B1 RbBr by B3LYP (remark: without LO-TO splitting) -> top zone-centre optical mode 75 cm^-1; vs measured: RbBr (Fm-3m): highest zone-centre phonon = 88 cm⁻¹ (film, far-infrared transmission)
RbClO3 (R3m, rhombohedral) by PET-OMat, harmonic, on a structure that the potential relaxed and DFT didn't (remark: without LO-TO splitting) -> top zone-centre optical mode 883 cm^-1
rutile MgF2 (P42/mnm) by RPBE (remark: without LO-TO splitting) -> top zone-centre optical mode 468 cm^-1; vs measured: highest zone-centre phonon = 511.2 cm⁻¹ (rutile, single crystal, 300 K, Raman spectroscopy)
Cu3N (Pm-3m) by PET-OMat, harmonic, on a structure that the potential relaxed and DFT didn't (remark: without LO-TO splitting) -> top zone-centre optical mode 640 cm^-1; vs measured: Cu3N (cubic anti-ReO3, Pm-3m): highest zone-centre phonon = 629.1 cm⁻¹ (film, FTIR reflectivity and transmissivity)
cubic SrTiO3 (Pm-3m) by vdW-DF3-opt2 (remark: without LO-TO splitting) -> top zone-centre optical mode 533 cm^-1; vs measured: highest zone-centre phonon = 544 cm⁻¹ (cubic perovskite, single crystal, 300 K, infrared ellipsometry)
delafossite GaCuO2 by r²SCAN (remark: without LO-TO splitting) -> top zone-centre optical mode 726 cm^-1; vs measured: highest zone-centre phonon = 729 cm⁻¹ (rhombohedral delafossite, Raman spectroscopy)
Sc3CrO6 (R-3) by r²SCAN0 (remark: without LO-TO splitting) -> top zone-centre optical mode 729 cm^-1
1T-PtS2 (P-3m1) by GGA-PBEsol (remark: without LO-TO splitting) -> top zone-centre optical mode 327 cm^-1; vs measured: PtS2 (P-3m1): highest zone-centre phonon = 343 cm⁻¹ (film, Raman)
pyrochlore Y2Ti2O7 (Fd-3m) by vdW-DF2 (remark: without LO-TO splitting) -> top zone-centre optical mode 730 cm^-1
rock-salt PbTe (Fm-3m) by BLYP (remark: negative for an imaginary frequency, so the structure is unstable in this method; without LO-TO splitting) -> top zone-centre optical mode -41 cm^-1; vs measured: highest zone-centre phonon = 31.7 cm⁻¹ (a transverse optical mode, at 300 K)
perovskite GaNdO3 by LAK (remark: without LO-TO splitting) -> top zone-centre optical mode 672 cm^-1
Ga2ZnO4 spinel by rVV10 (remark: without LO-TO splitting) -> top zone-centre optical mode 657 cm^-1; vs measured: highest zone-centre phonon = 706 cm⁻¹ (powder, Raman)
chalcopyrite-type SnZnP2 by optB88-vdW (remark: without LO-TO splitting) -> top zone-centre optical mode 339 cm^-1
wurtzite CdSe by r²SCAN-L (remark: without LO-TO splitting) -> top zone-centre optical mode 180 cm^-1
Ruddlesden-Popper TiSr2O4 by MS2 (remark: without LO-TO splitting) -> top zone-centre optical mode 566 cm^-1; vs measured: highest zone-centre phonon = 578 cm⁻¹ (powder, Raman)
sulvanite Cu3VS4 (P-43m) by B3LYP (remark: without LO-TO splitting) -> top zone-centre optical mode 445 cm^-1